Calculated properties

crystal, space group, case, method, remark, result, measured
SnSi4C3Ge2, No. 160, at 3 GPa, DFT (PBE), -, density of states within about 0.2 eV of the Fermi energy 0.154 states/eV per atom, -
low quartz (silica), -, -, DFT (r2SCAN), -, calculated VBM–CBM gap 6.60 eV, "band gap = 8.9 eV (hexagonal, direct)"
ordered ZnS0.5Se0.5, No. 156, -3.6% biaxial strain in the (0001) plane, rVV10, -, calculated direct band gap 1.088 eV, -
Sc3Co2Ge3, Cmcm, -, DFT (r2SCAN), -, maximum first-shell Ge–neighbour separation r_max 2.452 Å, -
B3NPAs, No. 156, -, DFT (PBEsol), -, B0 181 GPa, -
HfNb5CN5, P4mm, -, DFT (PBEsol), -, density of states within about 0.4 eV of the Fermi energy 0.439 states/eV per atom, -
t-zirconia, -, -2.4% biaxial strain in the (110) plane, mBJ, doubtful, direction-averaged hole mass mh (harmonic mean) 1.380 m₀, -
CuAuClI, No. 25, -, PBE+D3(BJ), -, atomic volume 23.7 Å³ per atom, -
Y2PdO4, No. 139, -, DFT (LDA), doubtful: it includes the strain energy of another functional's geometry, enthalpy of formation -3.10 eV/atom, -
pyrochlore Y2Mn2O7, -, -, SevenNet-l3i5 (machine-learned potential), -, atomic volume 11.6 Å³ per atom, volume = 11.03 Å³/atom (diffraction)
IrSi2, No. 225, -1.2% uniaxial strain along [001], DFT (r2SCAN), -, lowest optical phonon frequency at Γ (imaginary shown as negative) 271.0 cm^-1, -
In6SSe2Te6, -, nanosheet, PBE+D3(BJ), -, calculated VBM–CBM gap 0.00 eV, -
Hg2CrO3, No. 15, -, PBE+U, -, magnetic moment 0.00 μB/atom, -
KBeN, No. 64, -, r²SCAN+D4, doubtful, direction-averaged hole mass mh (harmonic mean) 1.175 m₀, -
BiSbTe3, No. 10, +3% uniaxial strain along [010], vdW-DF-cx, -, tension-positive uniaxial stress 1.296 GPa, -
WNbCN, No. 119, -, PET-OMat-S (machine-learned potential), -, atomic volume 10.8 Å³ per atom, -